Computed values

Experimentally, KPb2Cl5 (P21/c) has a volume of 27.44 Å³/atom (diffraction).
Task: estimate the revTPSS result for KPb2Cl5 [P21/c] (remark: it relaxed far from the starting structure).
Answer: V/N 27.9 Å3/atom